DFT results

Q: What does r2SCAN+rVV10 give for double perovskite Cs2KEuCl6?
A: The mass per unit volume is 3.19 g/cm3, the energy above the convex hull of competing phases is 15 meV atom⁻¹ and the E_coh per atom is 3.65 eV atom⁻¹.

Q: What does r2SCAN+U give for orthorhombic Ba2Ni2O5 (space group Amm2, #38)?
A: The ΔH_f is -1.88 eV atom⁻¹.

Q: What does r2SCAN+U disordered spins give for rhombohedral iron(III) fluoride (transition: Néel)?
A: The mean-field estimate of T_N from the spin-disordered state is 529 K.

Task: estimate the r²SCAN result for orthorhombic Ni4GaGe (space group Pmc21, #26).
Answer: atomic volume 11.4 Å3/atom

Q: What does r²SCAN give for rhombohedral CsKCo2O5 (space group R-3m, #166)?
A: The atomic volume is 17.1 Å3/atom.

Task: estimate the the Hubbard-I limit (on PBEsol, with multiplets scaled to measurement) result for monoclinic NaYbSi2O6 (space group C2/c, #15).
Answer: valency of the lanthanide ion within Hubbard-I 3 and E_CT (VB → 4f) 4.5 eV

Task: estimate the r²SCAN result for monoclinic Co4NiRh (space group P21/m, #11).
Answer: mass per unit volume 9.74 g/cm3, energy above the convex hull of competing phases 13 meV atom⁻¹, E_coh per atom 4.84 eV atom⁻¹ and Fermi-level density of states 0.64 per eV per atom

Task: estimate the PBE result for tetragonal AgCl3 (space group P-421m, #113).
Answer: calculated smallest direct gap 2.00 eV

Task: estimate the r2SCAN+rVV10 result for monoclinic Rb4MnTeCl4 (space group Cm, #8).
Answer: maximum atomic magnetic moment μ_max 4.44 Bohr magnetons, magnetisation μ_0M 0.00 T and ferromagnetic stabilization energy relative to the lowest competing magnetic order -59 meV per magnetic atom

Q: What does r2SCAN+rVV10 give for tetragonal MnI2·4H2O (space group P4/m, #83)?
A: The mass per unit volume is 2.95 g/cm3, the energy above the convex hull of competing phases is 19 meV atom⁻¹ and the E_coh per atom is 3.43 eV atom⁻¹.

Q: What does r2SCAN+rVV10 give for β-tin selenide?
A: The mass per unit volume is 6.21 g/cm3, the energy above the convex hull of competing phases is 20 meV atom⁻¹ and the E_coh per atom is 3.54 eV atom⁻¹.
When SnSe (Pnma) is measured, the density is 6.179 g/cm³ and the cohesive energy is 619 kJ/mol, or 3.21 eV per atom (heats of formation).

Task: estimate the r²SCAN result for trigonal RbNaMoO4 (space group P3, #143).
Answer: shear modulus G 14.9 GPa and modulus of elasticity in tension 38 GPa